Calculated properties

Formula & Symmetry & Case & experiment & Functional & Computed E$_g$ [eV] \\
\hline
ZrSiO$_4$ (100) & #119 & 7.4 Å film & bulk ZrSiO4 (body-centred tetragonal, I41/amd): band gap 6.5 eV (approximate) & HSE06@PBE & 4.9 \\
ZrHfSiGeO$_8$ & #119 & - & - & HSE06@PBE & 6.6 \\
zincblende ZnS (110) & #216 & 15.4 Å film & bulk ZnS (zincblende, F-43m): band gap 3.7 eV (300 K) & HSE06@PBE & 3.3 \\
SrPd2As2 & I4/mmm & - & band gap 0 eV (a metal, no gap) & optB88-vdW & 0.0 \\